Calculated properties

| Formula | Symmetry | Case | Theory | Remark | Result | experimental value |
|---|---|---|---|---|---|---|
| As4O4SeTe | C2/m | - | DFT (PBE) | - | density 4.933 g/cm³; mean distance to the nearest neighbour 2.020 Å; lattice constant a 11.94 Å; lattice constant b 3.652 Å; lattice constant c 8.920 Å; β of the conventional cell 99.38 ° | - |
| Ti3HfCP3 | R3m | uniaxial [0001] strain of -4.5% | r2SCAN meta-GGA | - | density of states within about 0.2 eV of the Fermi level 0.501 states/eV per atom | - |
| ordered SnS0.5Te0.25Se0.25 | Pm | - | DFT-LDA | - | mean electron mass 0.35 electron masses | - |
| MgPbZn3S5 | R3m | using the MgCdZn3S5 cell parameters | PW91 | - | mean electron mass 1.00 electron masses | - |
| cubic perovskite strontium titanium trioxide | - | - | PBEsol+U | - | volume 11.8 Å³ per atom | volume = 11.85 Å³/atom (diffraction) |
| Ga4P3As | Cm | +3% uniaxial strain along [010] | DFT (PBEsol) | - | mean electron mass 0.08 electron masses | - |
| Mg2ZrO4 | Fd-3m | - | DFT (PBE) | - | hole mass (harmonic mean over directions) 1.785 m_e; shear modulus (Hill average) 62.28 GPa; Young's modulus (Hill average) 163.0 GPa; elastic constant C11 194.1 GPa; elastic constant C12 116.1 GPa | - |
| GeSi6C | Pm | biaxial ε_∥ = +3%, (010) plane | DFT (PBEsol) | - | energy relative to the unstrained cell 20.32 meV/atom; mean in-plane stress, positive in tension 6.068 GPa | - |
| wurtzite indium monoarsenide | - | - | GFN1-xTB (tight binding) | without LO-TO splitting | top optical phonon 232 cm⁻¹ | InAs (P63mc): highest zone-centre phonon = 217.2 cm⁻¹ (nanostructure, 78 K, Raman scattering) |
| MoRu | P4/mmm | - | DFT (PBE) | without LO-TO splitting | top optical phonon 206 cm⁻¹ | - |
| K2NaCl3 | P-3m1 | (0001) plane strained biaxially by +2.4%, remaining dimensions unchanged | HSE06@PBE | - | theoretical smallest direct gap 6.066 eV | - |
| Zr3Mo2N5 | R-3m | - | PET-OMat-S (machine-learned potential) | - | shear modulus (Hill average) 82.24 GPa; Young's modulus (Hill average) 222.8 GPa; elastic constant C11 342.0 GPa; elastic constant C12 223.5 GPa; elastic constant C13 189.2 GPa; elastic constant C33 418.0 GPa | - |
| LaCuSbCl | R3m | - | revPBE | - | hole mass (harmonic mean over directions) 1.804 m_e | - |
| Ti2MoPtSi4 | Pm | pressure: 16 GPa | DFT (PBEsol) | - | lattice constant a 4.560 Å; lattice constant b 3.909 Å; lattice constant c 6.062 Å; density 7.760 g/cm³; mean distance to the nearest neighbour 2.417 Å; shortest distance from Si to its first shell of neighbours 2.397 Å | - |
| ZrNbN2 | Pmm2 | - | DFT (PBEsol) | - | density 7.783 g/cm³; mean distance to the nearest neighbour 2.230 Å; lattice constant a 2.871 Å; lattice constant b 3.014 Å; lattice constant c 5.231 Å; mean distance from the Zr site to its 6 nearest neighbours 2.284 Å | - |
| Ti2CdPb | Pmmm | - | DFT (PBE) | - | volume 19.9 Å³ per atom | - |
| ordered Ti0.5Zr0.5O2 | I41/a | - | MACE-MPA-0 (machine-learned potential) | - | energy of formation -3.34 eV per atom | ZrTiO4 (alloy, Pbcn): formation enthalpy = -2024 kJ/mol, or -3.496 eV/atom (298.15 K, oxide-melt solution calorimetry) |
| LiNbO3-type magnesium metastannate | - | pressure: 5 GPa | DFT (PBEsol) | - | theoretical smallest direct gap 2.759 eV | - |
| TaSiCSn | Pmm2 | -0.5% uniaxial strain along [001] | DFT (PBEsol) | doubtful | mean Fermi velocity 3.081 10⁵ m/s | - |
| Co4NiSi10 | C2/m | uniaxial [001] strain of -1.6% | DFT (PBE) | - | density of states within about 0.4 eV of the Fermi level 0.288 states/eV per atom; energy relative to the unstrained cell 1.441 meV/atom; uniaxial stress, positive in tension -2.336 GPa | - |
| MoZrTaS6 | - | sheet, on the lattice of MoZrTaSe6 | r2SCAN meta-GGA | - | ionization potential 5.86 eV | - |
| ordered Ga0.5Al0.5P | P-4m2 | - | GFN1-xTB (tight binding) | - | volume 21.9 Å³ per atom | - |
| Ru2Ir2Co | R3m | uniaxial [0001] strain of +3% | BLYP | - | net moment 0.29 μB per atom | - |
| Li4AgCuP2 | R3m | - | HSE06 hybrid DFT | - | theoretical band gap 1.46 eV | - |
| CuSn3 | C2/m | - | WC | - | density of states within about 0.2 eV of the Fermi level 0.424 states/eV per atom | - |
| diniobium pentoxide | Pmmn | - | rev-vdW-DF2 | - | hole mass (harmonic mean over directions) 2.209 m_e | - |
| ordered Ga0.25Al0.75N | P3m1 | uniaxial [0001] strain of +1.6% | GW (G0W0 from PBE) | - | theoretical smallest direct gap 4.644 eV | Ga0.25Al0.75N (alloy, wurtzite, P63mc): band gap = 5.25 eV (film, 300 K, deep-UV photoluminescence) |
| Sr2Co2Ge | Fdd2 | - | DFT (PBE) | - | largest spin moment on one atom 0.820 μB | - |
| titanium | Fm-3m | - | DFT (PBEsol) | - | density 4.789 g/cm³; mean distance to the nearest neighbour 2.863 Å; lattice constant a 4.049 Å; shortest distance from Ti to another atom 2.863 Å | Ti (fcc, Fm-3m): a = 4.116 Å (film, nanostructure, nanocrystalline, ECR plasma sputtered on NaCl, X-ray and electron diffraction); Ti (phase not stated): density = 4510 kg/m³ (100 K) |
| ordered Ge0.2Si0.8C | Cm | - | DFT (PBEsol) | - | density of states within about 0.2 eV of the Fermi level 0.099 states/eV per atom | - |
| ZrVN2 | P-3m1 | -3% biaxial strain in the (0001) plane | DFT (PBEsol) | - | volume 9.9 Å³ per atom | - |
| LaY | P-6m2 | pressure: 4 GPa | DFT (PBE) | without LO-TO splitting | top optical phonon 111 cm⁻¹ | - |